| Compound | Symmetry | System | measured | Method | Remark | Result |
|---|---|---|---|---|---|---|
| Be2Ge2PBi2As | P1 | - | - | r2SCAN | doubtful: the gap is so narrow that the bands may be inverted | conduction-band effective mass 0.28 m₀ |
| tetragonal Ir₂PdIn₂Ga | #107 | - | - | SCAN | doubtful: it includes the strain energy of another functional's geometry | ΔEf -0.27 eV/atom |
| SC16 GaAs | Pa-3 | +0.75% biaxial strain in the (111) plane | - | r2SCAN | - | minimum optical phonon frequency ω_min at the Γ point (imaginary modes negative) 71.02 cm⁻¹ |
| triclinic Cs₃CuF₆ | #2 | at 2 GPa | - | SevenNet-l3i5 (machine-learned potential) | doubtful | minimum optical phonon frequency ω_min at the Γ point (imaginary modes negative) 51.15 cm⁻¹ |
| monoclinic Hf₂SnPtSe₈ | #10 | - | - | SCAN+rVV10 | - | calculated electronic band gap 0.00 eV |
| Mg2Sc6BO | Fm-3m | - | - | r2SCAN | - | ΔEf -0.78 eV/atom |
| Si2CGe | Fmm2 | - | - | r2SCAN | - | average DOS within approximately ±0.4 eV of the Fermi level 0.055 states/eV per atom |
| tetragonal Sc₄BiSb₃Te₄ | #107 | lattice parameters set to Sc₄BiSb₃Se₄ values | - | OFR2 | - | calculated electronic band gap 0.00 eV |
| orthorhombic Ba₂HfO₄ | #55 | - | - | HSE06 | - | calculated electronic band gap 4.42 eV |
| monoclinic CuCdInS₃ | #8 | - | - | SevenNet-l3i5 (machine-learned potential) | without LO-TO splitting | highest optical phonon frequency at Γ 305 cm⁻¹ |
| orthorhombic Au₂SiS₃ | #36 | - | - | HSE06+D3 | - | minimum optical phonon frequency ω_min at the Γ point (imaginary modes negative) 35.39 cm⁻¹ |
| YZrSb | I4/mmm | - | a = 4.245 Å (powder X-ray diffraction) | r2SCAN | - | lattice parameter a 4.276 Å; c lattice constant 16.66 Å; ρ_calc 6.585 g/cm³; nearest-neighbor distance averaged over all atoms 3.070 Å; mean interatomic distance between zirconium and its 8 nearest neighbouring atoms 3.049 Å |
| RuSi2Al6 | P-62m | - | - | HSEsol | - | calculated electronic band gap 0.00 eV |
| Ba3GeN | Pm-3m | on the lattice of Ba3SnN | - | vdW-DF-cx | - | calculated electronic band gap 0.00 eV |
| orthorhombic W₂Ru₃Cu₃ | #38 | - | - | HSE06 | - | atomic volume 13.3 Å³ per atom |
| trigonal Ti₆O | #162 | biaxially strained by +1% in the (112̄0) plane | - | HSE06 | - | minimum optical phonon frequency ω_min at the Γ point (imaginary modes negative) 171.1 cm⁻¹ |